cubic elemental manganese (Mn) [Fm-3m]; DFT-PBE (remark: doubtful); lattice constant a 3.501 Å; density 8.502 g/cm³; mean distance to the nearest neighbour 2.476 Å; shortest distance between two atoms 2.476 Å; vs observed: Mn (cubic (complex), I-43m): density 7.44 g/cm³ (295 K)
monoclinic PbSi2Ge3 [Cm]; TPSS; computed band gap 0.0 eV
monoclinic Ag2Ni3Sn2 intermetallic [Cm], (010)-oriented surface, 6.0 Å slab; DFT-r2SCAN; surface energy 1.1 J/m2
Mg2ZnSi2 [P2/c], (001) surface, 10.0 Å film; DFT-PBE; work function 3.3 eV
monoclinic Hf2ZrTi2N5 (hafnium zirconium titanium nitride) [C2/m]; PET-OMAD-S (machine-learned potential); volume 11 Å³/atom
trigonal BaSn2 intermetallic [P-3m1]; DFT-PBEsol; lattice constant a 4.681 Å; lattice constant c 5.420 Å; vs observed: a = 4.652, c = 5.546 Å (293 K, diffraction)
monoclinic AlGa2In2As3P2 [Cm]; PBE+D3; hole mass (harmonic mean over directions) 0.116 m_e
monoclinic ordered Ge0.25Si0.75 [P2/m]; PET-OMat-S (machine-learned potential); volume 21 Å³/atom
orthorhombic Zr2Ti2VN5 (zirconium titanium vanadium nitride) [Imm2]; DFT-PBE (remark: doubtful: it includes the strain energy of another functional's geometry); formation energy -1.8 eV/atom
trigonal ordered Cd0.5Zn0.5S [P3m1], (11-20)-oriented surface, 5.9 Å slab; WC; electron affinity 3.5 eV
monoclinic NbTaSe2Te2 [Cm], atomically thin sheet, 1-layer slab; PBE+D3(BJ); cleavage energy 0.6 J/m2
orthorhombic Ta3As2P [Cmcm]; PET-OMAD-S (machine-learned potential); formation energy -0.6 eV/atom
monoclinic SrCaZn4P4 (strontium calcium zinc phosphide) [C2/m], (010)-oriented surface, 4.0 Å slab; PET-OMAD-S (machine-learned potential); surface energy 0.8 J/m2
hexagonal Ba3N (barium nitride) [P63/mcm], Ca dopant on a Ba site, 5.56% Ca-doped; DFT-PBE; density of states within about 0.4 eV of the Fermi level 0.878 states/eV per atom
triclinic SnGe2Te2Se [P1]; DFT (LDA) (remark: doubtful: the gap is so narrow that the bands may be inverted); mean electron effective mass 0.20 m_e
zinc-blende GaP [F-43m]; GFN1-xTB (tight binding); volume 23 Å³/atom; vs observed: volume 20.24 Å³/atom (diffraction)
Co3Ag [Pm-3m]; DFT-PBE; density of states within about 0.4 eV of the Fermi level 1.219 states/eV per atom; spin polarisation near the Fermi level -76.33 %; shear modulus (Hill average) 79.27 GPa; Young's modulus (Hill average) 205.6 GPa; highest zone-centre vibration of the computed cell 244.9 cm⁻¹; largest spin moment on one atom 1.798 μB
TiNbCN [R3m], neutral C interstitial, 28-atom cell, from the pure elements; MACE-MPA-0 (machine-learned potential); formation energy 4.5 eV
monoclinic ZnCd5Se3Te3 [Cm], neutral vacant Se site (site 2 of 3), 36-atom cell, chemical potentials of the pure elements; DFT (LDA); formation energy 2.6 eV
TiCu2Al [P4mm]; DFT-PBE; lowest optical phonon at the zone centre (negative if imaginary) 170.3 cm⁻¹
wurtzite AlN [P63mc], (10-10) surface, 5.4 Å film; PET-OMat-S (machine-learned potential); surface energy 2.0 J/m2
monoclinic BiSbTe3 [P2/m], atomically thin sheet, 1-layer slab; DFT-HSE06; ionization energy 5.4 eV
monoclinic ordered Hg0.25Zn0.75Te [Cm]; DFT-r2SCAN; density 6.232 g/cm³; mean distance to the nearest neighbour 2.672 Å; lattice constant a 16.34 Å; lattice constant b 4.385 Å; lattice constant c 7.611 Å; β of the conventional cell 117.6 °
phi-In2Ag, (101)-oriented surface, 8.9 Å slab; DFT-PBE; surface energy 0.4 J/m2